HSE06 hybrid DFT gives W2Ru3Ni (Cm, monoclinic) (biaxial ε∥ = -2.4%, (100) plane) a calculated electronic band gap of 0.00 eV.
GGA-PBEsol gives Na2YBiO4 (P2/m, monoclinic) a calculated minimum vertical band gap of 2.339 eV.
TM gives rock-salt titanium(IV) carbide (+1% strain along [110], no Poisson relaxation) a density of states within about 0.2 eV of the Fermi energy of 0.145 states/eV per atom, an E_strained − E_unstrained of 1.403 meV per atom and a uniaxial normal stress (compression negative) of 5.092 GPa.
r2SCAN meta-GGA predicts that Ni2CuIn5 (Imm2, orthorhombic) has a mean atomic volume of 19.7 A^3/atom.
GGA-PBEsol gives TiCo5Pt4 (P4/mmm, tetragonal) (using the TiCo5Al4 cell parameters) an average nearest-neighbor distance of 2.449 Å and an average of the 14 shortest interatomic distances from the Pt site of 2.647 Å.
HSE06+D3 gives C18H4Cl4N4S4 (P-1, triclinic) (0.5 GPa) a mean atomic volume of 13.6 A^3/atom. As measured, C18H4Cl4N4S4 (P-1) at ambient pressure has a volume of 13.47 Å³/atom (93 K, diffraction).
r2SCAN meta-GGA gives Mg3Zr4Al (P4/mmm, tetragonal) a density of states within about 0.2 eV of the Fermi energy of 0.657 states/eV per atom, a Hill-averaged shear modulus GH of 29.79 GPa, a Hill Young's modulus EH of 79.65 GPa, a single-crystal elastic constant C11 of 90.67 GPa, a single-crystal elastic constant C12 of 76.82 GPa and a single-crystal elastic constant C13 of 75.78 GPa.
HSE06 hybrid DFT predicts that CaTlO6I (P312, trigonal) has a mean atomic volume of 14.1 A^3/atom.
MS0 gives Pd2Ge3 (P63/mmc) a ΔEf of -0.39 eV atom⁻¹.
GGA-PBEsol predicts that TiZrVS6 (P3m1, trigonal) has a calculated electronic band gap of 0.00 eV.
r2SCAN meta-GGA gives D023 MnPd3 (I4/mmm) a density of states within about 0.2 eV of the Fermi energy of 0.705 states/eV per atom, a spin polarization around the Fermi energy of -31.06 % and a largest single-site spin moment (m_max) of 4.184 μ_B. In the lab, it shows an ordered moment of 4.1 μB (long-period Cu3Au-type superlattice, powder, for Mn, neutron diffraction).
r2SCAN meta-GGA gives Hg4Be3Se2Te5 (R3m, rhombohedral) a crystallographic density Dx of 6.841 g/cm3, an average nearest-neighbor distance of 2.526 Å, a unit-cell edge length a of 4.270 Å, a lattice parameter c of 74.97 Å and an average of the 4 shortest interatomic distances from the Be site of 2.507 Å.
rVV10 gives MoO3 (molybdic anhydride) (Cmcm, orthorhombic) a ΔEf of -2.07 eV atom⁻¹. When MoO3 (Pnma) is measured, the formation enthalpy is -712 kJ/mol (298 K).
MACE-MPA-0 (machine-learned potential) predicts that AlB4P4Sb (Imm2, orthorhombic) has a ΔEf of -0.13 eV atom⁻¹.
SevenNet-l3i5+D3(BJ) (machine-learned potential) predicts that CsGdSeS (P2/m) has a mean atomic volume of 30.8 A^3/atom.
HSE06 hybrid DFT predicts that CdZn2HgTe4 (I-4) has an electron effective mass of 0.09 mₑ.